First-principles data

Calculations on niobium molybdenum telluride (NbMoTe<sub>4</sub>) in P-6m2, no. 187 with rVV10 yield a cell parameter a of 3.691 Å and a length of lattice vector c of 13.82 Å. Calculations on InGaC<sub>3</sub>N<sub>6</sub> in R3c, no. 161 with rev-vdW-DF2 yield a calculated energy band gap of 2.05 eV. With GGA-PBEsol, we obtain for the (10-10) surface of hcp Zn in P63/mmc (11.3 Å film) (remark: doubtful) an average DOS within approximately ±0.4 eV of the Fermi level of 0.257 states/eV per atom. With GGA-PBE, we obtain for a (100)-oriented surface of Ge<sub>2</sub>Si<sub>5</sub>C in I-4, no. 82 (7.9 Å film) an electron work function of 4.65 eV. Calculations on the (110) surface of LiMg2Pt in Fm-3m (6.8 Å film) with GGA-PBEsol yield a surface energy of 1.13 J m⁻². With r²SCAN, we obtain for Zn replacing Li in alpha-LiBi (12.5% Zn) (remark: doubtful: differences from other cells or methods may come from unequal k-meshes, smearings or other settings) an average DOS within approximately ±0.4 eV of the Fermi level of 0.334 states/eV per atom. Experiment gives Sn (Fd-3m) a volume of 34.19 Å³/atom (diffraction). Calculations on alpha-tin with PET-OMAD-S (machine-learned potential) yield a V/N of 34.8 A^3/atom. With PBE+D3(BJ), we obtain for N substituting for S in TaWS2Se2 in P-6m2 (1 in 8) an average DOS within approximately ±0.4 eV of the Fermi level of 0.425 states/eV per atom. With PBE+D3, we obtain for Cd replacing Ga in ordered In<sub>0.75</sub>Ga<sub>0.25</sub>N in Pm, no. 6 (1 in 4) a calculated energy gap between occupied and unoccupied states of 0.000 eV. Calculations on C replacing N in wurtzite aluminum nitride (under -0.5% of biaxial strain in the (0001) plane, 25% C) with vdW-DF-cx (remark: doubtful) yield a cell spin magnetic moment of 0.210 μB and a maximum local spin moment of 0.174 μB. Calculations on ZrSi<sub>4</sub>GeN<sub>8</sub> in I-4, no. 82 with PET-MAD-S 1.6 (machine-learned potential) (remark: doubtful: the cell and its end members may not have kept one structure) yield an energy relative to the composition-weighted average of Si<sub>2</sub>GeN<sub>4</sub> and ZrSi<sub>2</sub>N<sub>4</sub> in their I-42d forms of 80.41 meV/atom. With GGA-PBEsol, we obtain for the (100) surface of Ga5As2Sb3 in Imm2 (8.4 Å film) a calculated energy band gap of 0.70 eV. As measured, SiO2 (amorphous) has an electron affinity of 0.9 eV (300 K, approximate). With GGA-PBEsol, we obtain for a (110)-oriented surface of orthorhombic tridymite (silica) in C222<sub>1</sub>, no. 20 (8.7 Å film) a conduction band minimum below the vacuum level of 3.15 eV. With r²SCAN, we obtain for niobium molybdenum nitride (NbMoN<sub>2</sub>) in P-6m2, no. 187 a calculated energy band gap of 0.00 eV. With GGA-PBEsol, we obtain for intermetallic Ni<sub>2</sub>Cu<sub>3</sub> in I4/mmm, no. 139 (remark: doubtful) an average DOS within approximately ±0.2 eV of the Fermi level of 0.796 states/eV per atom. Calculations on a two-dimensional structure of MoSSe in C2/m, no. 12 (1 layer) with HSE06@PBE yield a conduction band minimum below the vacuum level of 3.42 eV. With GGA-PBE, we obtain for intermetallic TaV in Cmmm, no. 65 an E<sub>f</sub> of 0.08 eV atom⁻¹. Calculations on a (001)-oriented surface of B20 manganese monosilicide in P2<sub>1</sub>3, no. 198 (6.8 Å film) with GGA-PBE yield an electron work function of 4.29 eV. Calculations on ordered Mg<sub>0.5</sub>Zn<sub>0.5</sub>S<sub>0.5</sub>Se<sub>0.5</sub> in P3m1, no. 156 with PET-MAD-S 1.6 (machine-learned potential) yield an E<sub>f</sub> of -1.20 eV atom⁻¹. With GGA-PBE, we obtain for gallium aluminum arsenide (Ga<sub>2</sub>AlAs<sub>3</sub>) in P1, no. 1 a calculated widest DOS gap near the Fermi level E<sub>F</sub> of 0.534 eV and a calculated energy gap between occupied and unoccupied states of 0.534 eV. Calculations on intermetallic Ni<sub>6</sub>CuIn<sub>2</sub>Au<sub>3</sub> in Pmm2, no. 25 with PET-OMat-S (machine-learned potential) yield a maximum phonon frequency at Γ (simulation cell) of 278.3 cm^-1. Calculations on a sheet of Sb2Se3 in Pnma (2 layers) with PET-OMAD-S+D3(BJ) (machine-learned potential) yield a cleavage energy E<sub>cl</sub> of 0.85 J m⁻². With PET-OMat-S (machine-learned potential), we obtain for Nb2Mo2Se5S in Pm a V/N of 19.6 A^3/atom. Calculations on a (010)-oriented surface of ordered NiGe<sub>0.5</sub>Si<sub>0.5</sub> in P2<sub>1</sub>/m, no. 11 (3.4 Å film) with GGA-PBE yield a surface energy of 1.30 J m⁻².